A sheet of Al2GaSe2S was studied in PBE, where its enthalpy of mixing from the two-dimensional end members Ga3Se2S and Al3Se2S of the same structure type equals -8.812 meV/atom.

Within HSE06, tetragonal FeGa3 (P42/mnm) is found to have a computed max. energy gap near EF of 0.951 eV and a computed electronic gap between occupied and empty levels of 0.951 eV.

Within vdW-DF-cx, a sheet of Ge2PBr (Pmn21) (2 layers) is found to have a valence band maximum below the vacuum level of 5.43 eV.

Within HSEsol, the (111) surface of cubic SrF2 (Fm-3m) (6.7 Å film) is found to have a valence band maximum below the vacuum level of 9.35 eV. Experimentally, SrF2 (Fm-3m) has an ionisation energy of 10.96 eV (printed as work function, Fermi energy plus half the gap).

orthorhombic Ag2GeS3 (Cmc21) was studied in HSE06@PBE, where its computed minimum direct band gap equals 1.664 eV. In experiments on it, the smallest direct gap is 2.13 eV (powder, UV-vis diffuse reflectance).

A (001)-oriented film of CaCl2 (about 10 Å thick, with Mg for the outermost Ca) was studied in HSE06@PBE, where its computed band gap equals 6.39 eV.

MoSeTe (Pnma) was studied in rVV10, where its harmonic mean of the directional hole effective masses equals 1.287 mₑ.

A neutral S vacancy (site 3 of 5) in a sheet of W2MoS5Se (27-atom cell) was studied in revPBE (remark: doubtful), where its CBM depth below vacuum equals 4.65 eV.

α-cristobalite SiO2 was studied in Tersoff (force field), where its cell volume per atom equals 15.3 Å³/atom. Experimentally, it has a volume of 14.27 Å³/atom (diffraction).

Within MACE-MPA-0 (machine-learned potential), orthorhombic Ti2GaAl (1 1 0) (Pmmm) (6.9 Å film) is found to have a surface energy σ of 1.53 J m⁻².

Within PBE, orthorhombic CdHg3STe3 (Pmm2) is found to have a Voigt–Reuss–Hill shear modulus of 13.01 GPa, a Young's modulus E in the Hill approximation of 34.91 GPa, a VRH Poisson's ratio of 0.342, a polycrystalline longitudinal sound velocity of 2.808 km s⁻¹, a transverse sound velocity vt of the polycrystalline aggregate of 1.375 km s⁻¹ and a Debye temperature from elastic constants of 141.8 K.

Within PET-OMat-S (machine-learned potential), chalcopyrite MgSiN2 (I-42d) is found to have a cell volume per atom of 10.8 Å³/atom.

Within PET-MAD-S 1.6 (machine-learned potential), BaAg2TiSe4 (I222) is found to have a ΔEf of -1.15 eV per atom.

Cd substituting for Pd in PdNiZn2 (Pmmm) (1 in 8) was studied in r²SCAN (remark: doubtful: it includes the strain energy of another functional's geometry), where its ΔE_sub equals 1.57 eV.

Within PBEsol, hexagonal FeSi (10-10) (P63/mmc) (7.2 Å film) is found to have a net spin moment of 0.43 μB/atom.

A neutral aluminum antisite on the silicon site in tetragonal SiAl7 (P4/mmm) (32-atom cell, Si-rich) was studied in r²SCAN, where its defect formation enthalpy ΔHf equals -0.63 eV.

Within PBE+D3(BJ), a two-dimensional (2D) nanosheet of rhombohedral InGaS2 (R3m) (3 layers) (remark: doubtful) is found to have a CBM depth below vacuum of 5.09 eV.

monoclinic In3Ga3Al2Sb8 (Cm) was studied in PET-MAD-S 1.6 (machine-learned potential), where its polycrystalline longitudinal sound velocity equals 3.844 km s⁻¹, its transverse sound velocity vt of the polycrystalline aggregate equals 2.134 km s⁻¹ and its Debye temperature from elastic constants equals 224.5 K.

Within HSE06, tetragonal LaVO4 is found to have a computed minimum direct band gap of 4.573 eV.

Within PBE, tetragonal Sr2SnTiO6 (P4mm) is found to have a cell volume per atom of 13.2 Å³/atom.

Within PBE, sulfur substituting for nitrogen (next to 2 Ge and 1 Si) in monoclinic GeSiN2O (P21) (8.33% S) is found to have a net magnetic moment of the simulation cell (spin only) of 1 Bohr magnetons and a largest local magnetic moment (spin contribution) of 0.617 Bohr magnetons.

tetragonal Li4SeS (P4/mmm) was studied in HSE06, where its computed band gap equals 3.87 eV.

A two-dimensional (2D) nanosheet of ScSbSe2Te was studied in PBE (remark: doubtful), where its valence band maximum below the vacuum level equals 4.62 eV.

orthorhombic BaZnOS (1 0 0) (Cmcm) (5.9 Å film) was studied in HSEsol, where its CBM depth below vacuum equals 2.18 eV.

Within PBE, O substituting for N (site 2 of 4) in alpha-Si3N4 (P31c) (1 in 16) is found to have a ΔE_sub of 1.19 eV.

Within PBE, rhombohedral Ga2CS (R3m) is found to have a ΔEf of -0.04 eV per atom.

tetragonal PdPb2 (1 0 0) (I4/mcm) (10.5 Å film) was studied in PBEsol, where its DOS near EF (about ±0.2 eV) equals 0.657 states/eV per atom.

Within MACE-MPA-0 (machine-learned potential), C54 TiGe2 (Fddd) is found to have a cell volume per atom of 16.0 Å³/atom. In experiments on TiGe2 (Fddd), the volume is 15.97 Å³/atom (diffraction).

Within r²SCAN, hexagonal Ta6AlSiC4 (P-6m2) is found to have a DOS near EF (about ±0.4 eV) of 0.311 states/eV per atom.

Within PBEsol, Ca2Ni5Zn5 (P-3m1) is found to have a unit cell dimension a of 5.017 Å, a lattice constant c of 8.068 Å, a mass density of 6.614 g/cc, an average nearest-neighbour interatomic distance of 2.523 Å and a Ca–neighbour distance averaged over the 19 closest atoms of 3.138 Å.

Within PET-OMAD-S (machine-learned potential), germanium substituting for silicon (next to 2 Ni, 1 Pd and 4 Pt) in monoclinic Pt3Pd2Ni3Si4 (Pm) (1 in 8) is found to have a ΔE_sub of 0.83 eV.

Within PBEsol, the (0 0 1) facet of thenardite (Na2SO4) (Fddd) (9.3 Å film) is found to have a computed band gap of 4.84 eV.